[r²SCAN] orthorhombic AlGaO3 [Pmn2_1]: volume per atom = 14.0 Å³ per atom
[r²SCAN] tetragonal GaTaSc [P4/nmm]: volume per atom = 19.4 Å³ per atom
[PBEsol] monoclinic CaAs2 [P2_1/m]: volume per atom = 22.0 Å³ per atom
[PBEsol] C11b AlCr2 [I4/mmm], -1.6% biaxial strain in the (110) plane: volume per atom = 11.9 Å³ per atom
[BLYP] Cu2ZnGeTe4 [I-4]: volume per atom = 30.3 Å³ per atom
[mBEEF] trigonal ZnCaLiF6 [P312]: volume per atom = 12.5 Å³ per atom
[r²SCAN+D3(BJ)] orthorhombic TaSi2 [Cmcm]: volume per atom = 14.7 Å³ per atom; vs measured: TaSi2 (P6422): volume = 14.47 Å³/atom (diffraction)
[rev-vdW-DF2] orthorhombic CoB [Pnma]: volume per atom = 7.7 Å³ per atom; vs measured: volume = 7.86 Å³/atom (diffraction)
[MACE-MPA-0 (machine-learned potential)] Pd2Ga2Ge [P-3m1]: volume per atom = 16.9 Å³ per atom
[PBEsol] orthorhombic AlAg2SrGe [Imm2]: volume per atom = 21.1 Å³ per atom
[PBEsol] orthorhombic MgCa4Te5 [Immm], +1% biaxial strain in the (001) plane: volume per atom = 30.5 Å³ per atom
[r²SCAN+rVV10] rhombohedral Ge6SiC [R3m], +0.5% uniaxial strain along [0001]: volume per atom = 19.6 Å³ per atom